{"formula": "CN2Ti3", "sg": "P-3m1, No. 164", "case": "sulfur substitutional on nitrogen, 1/8 substitution", "xc": "DFT (PBE)", "cell parameter a [angstrom]": 3.072, "c-axis lattice parameter [angstrom]": 7.517, "average distance from the dopant site to its 6 nearest neighbors [angstrom]": 2.348, "per-atom volume change ΔV/V0 [%]": 4.694}
{"formula": "L12 Fe3Ni", "sg": "Pm-3m", "case": "(111) surface, 4.0 Å film", "xc": "DFT (PBEsol)", "remark": "doubtful", "magnetization M [Bohr magnetons per atom]": 2.23}
{"formula": "Cs4Au7Sn2", "sg": "R-3m", "case": "Bi substituting for Sn, 1 in 4", "xc": "r2SCAN meta-GGA", "cell parameter a [angstrom]": 6.951, "c-axis lattice parameter [angstrom]": 30.08, "average distance from the dopant site to its 4 nearest neighbors [angstrom]": 2.868, "per-atom volume change ΔV/V0 [%]": 1.922}
{"formula": "ordered TiSTe0.25Se0.75", "sg": "P3m1, No. 156", "case": "ultrathin sheet, 1 monolayer", "xc": "RPBE", "density of states N(E) averaged over approximately EF ± 0.2 eV [states/eV per atom]": 0.273}
{"formula": "RuCuAl4", "sg": "I422", "xc": "r²SCAN+rVV10", "remark": "doubtful: it includes the strain energy of another functional's geometry", "E_f [eV per atom]": -0.31}
{"formula": "C40 vanadium disilicide", "xc": "RPBE", "density of states N(E) averaged over approximately EF ± 0.2 eV [states/eV per atom]": 0.574}
{"formula": "InO3Sc", "sg": "R-3, No. 148", "case": "neutral vacant indium site, 40-atom supercell", "xc": "r2SCAN meta-GGA", "net magnetic moment of the simulation cell (spin only) [μB]": 3, "largest on-site spin moment [μB]": 0.597}
{"formula": "silver (Ag)", "sg": "R-3m, No. 166", "case": "(0001) surface plane, film thickness 4.9 Å", "xc": "DFT (PBEsol)", "remark": "doubtful: it includes the strain energy of another functional's geometry", "γ_surf [J m⁻²]": 1.01, "expt.": "Ag (Fm-3m): mean surface energy 1.14 J/m² (crystal-vapor)"}
{"formula": "In2AlP3", "sg": "Imm2", "case": "(010) surface, 18.2 Å film", "xc": "HSE06@PBE", "E_vac − E_CBM [eV]": 3.83}
{"formula": "ordered Si0.5Ge0.5O2(110) slab", "sg": "C2221, No. 20", "case": "film thickness 15.0 Å", "xc": "DFT (PBEsol)", "IP [eV]": 8.31}
{"formula": "Ba2Cl2PRb(11-20) slab", "sg": "P-6m2, No. 187", "case": "film thickness 8.9 Å", "xc": "DFT (PBEsol)", "average nearest-neighbour interatomic distance [angstrom]": 3.064, "slab thickness d between the centres of the outermost atoms [angstrom]": 6.697, "shortest nearest-neighbor distance [angstrom]": 3.001}
{"formula": "magnesium scandium selenide (MgSc2Se4)", "sg": "I41/amd, No. 141", "case": "bismuth substitutional on magnesium, 1/4 substitution", "xc": "AM05", "remark": "doubtful: it includes the strain energy of another functional's geometry", "substitutional energy [eV]": 2.96}
{"formula": "CaCd2P2(11-20) slab", "sg": "P-3m1, No. 164", "case": "film thickness 4.3 Å", "xc": "PET-OMAD-S+D3(BJ) (machine-learned potential)", "γ_surf [J m⁻²]": 1.13}
{"formula": "Sc2GaAlO6", "sg": "R3", "case": "neutral Sc vacancy (site 1 of 2), 40-atom cell", "xc": "DFT (PBEsol)", "mean outward NN displacement Δr around the defect [angstrom]": 0.176, "maximum host-atom displacement [angstrom]": 0.211}
{"formula": "magnesium oxide (MgO)", "sg": "Fm-3m, No. 225", "case": "(001) surface plane, film thickness 17.0 Å", "xc": "HSE06 hybrid DFT", "IP [eV]": 6.40, "expt.": "MgO (Fm-3m): ionisation energy 6.7 eV (MIES)"}
{"formula": "BrLaSe", "sg": "Pnma, No. 62", "case": "sulfur substitutional on bromine, 25% S substitution", "xc": "optB86b-vdW", "theoretical widest band gap in the vicinity of the Fermi level [eV]": 1.195, "theoretical HOMO-LUMO gap [eV]": 0.000}
{"formula": "Fe3Ni2Pt", "sg": "C2/m, No. 12", "xc": "EAM (force field)", "transverse acoustic velocity vT in polycrystalline form [km/s]": 1.952, "elastic Debye temperature θD [K]": 291.9}
{"formula": "ordered Sc0.25Al0.75N", "sg": "Cm, No. 8", "case": "hafnium substitutional on scandium (site 2 of 2), 1/4 substitution", "xc": "HSE06 hybrid DFT", "theoretical widest band gap in the vicinity of the Fermi level [eV]": 3.558, "theoretical HOMO-LUMO gap [eV]": 0.697, "net magnetic moment of the simulation cell (spin only) [μB]": 0.999, "largest on-site spin moment [μB]": 0.203}
{"formula": "ordered ZnS0.4Te0.6", "sg": "R3m, No. 160", "xc": "DFT (PBEsol)", "E_f [eV per atom]": -0.50}
{"formula": "In2AlGaN4", "sg": "Pm", "xc": "DFT (PBE)", "CBM effective mass [m_0]": 0.11}
{"formula": "CdHfO3", "sg": "C2/m", "case": "(001) surface, 21.2 Å film", "xc": "HSE06@PBE", "E_vac − E_CBM [eV]": 3.34}
{"formula": "Heusler AlNi2Ti(110) slab", "case": "film thickness 6.3 Å", "xc": "DFT-LDA", "E_vac − EF [eV]": 4.43}
{"formula": "CrNb3S6", "sg": "P6322, No. 182", "case": "neutral vacant sulfur site, 40-atom supercell", "xc": "DFT (PBEsol)", "density of states N(E) averaged over approximately EF ± 0.4 eV [states/eV per atom]": 0.292, "spin polarization around the Fermi energy [%]": 47.86, "net magnetic moment of the simulation cell (spin only) [μB]": 12.05, "largest on-site spin moment [μB]": 2.720}
{"formula": "CGe2O2", "sg": "I-4m2, No. 119", "case": "ultrathin sheet, 1 monolayer", "xc": "PBEsol+D3(BJ)", "E_vac − E_CBM [eV]": 5.77}
{"formula": "CoIr", "sg": "P63/mmc, No. 194", "xc": "DFT (PBE)", "remark": "not the ground state", "density of states N(E) averaged over approximately EF ± 0.2 eV [states/eV per atom]": 1.401, "average Fermi velocity [10⁵ m/s]": 3.132, "spin polarization around the Fermi energy [%]": -14.57, "largest on-site spin moment [μB]": 1.530}
{"formula": "tellurium dioxide (TeO2)", "sg": "P43212, No. 96", "xc": "HSE06 hybrid DFT", "theoretical direct band gap [eV]": 4.200, "expt.": "smallest direct gap 3.79 eV (alpha-TeO2 (paratellurite), powder, diffuse reflectance spectroscopy)"}
{"formula": "MgO3Zn2", "sg": "P2/m, No. 10", "xc": "DFT (PBE)", "cell parameter a [angstrom]": 5.270, "length of lattice vector b [angstrom]": 3.049, "c-axis lattice parameter [angstrom]": 7.456}
{"formula": "FeB-type titanium monosilicide", "case": "neutral titanium antisite on the silicon site, 32-atom supercell", "xc": "DFT (PBEsol)", "density of states N(E) averaged over approximately EF ± 0.4 eV [states/eV per atom]": 0.546}
{"formula": "ordered Sr3.5Ca0.5InBi", "sg": "Fmm2, No. 42", "xc": "PBE+SOC", "remark": "doubtful: it includes the strain energy of another functional's geometry", "E_f [eV per atom]": -0.57}
{"formula": "MoReS2Te2(110) slab", "sg": "Imm2, No. 44", "case": "film thickness 5.1 Å", "xc": "rev-vdW-DF2", "remark": "doubtful: it includes the strain energy of another functional's geometry", "γ_surf [J m⁻²]": 0.73}
{"formula": "Al3As2Ga2InP4", "sg": "P1, No. 1", "case": "neutral gallium antisite on the aluminum site (site 2 of 3), relative to the pure elements, supercell of 36 atoms", "xc": "MACE-MPA-0 (machine-learned potential)", "formation enthalpy [eV]": 0.35}
{"formula": "Mo4TeS3Se4", "case": "sheet", "xc": "DFT (PBEsol)", "hole effective mass (harmonic mean over directions) [m_0]": 0.669, "mixing enthalpy ΔH_mix with respect to MoSSe and MoTeSe in the same 2D structure [meV atom⁻¹]": 4.307}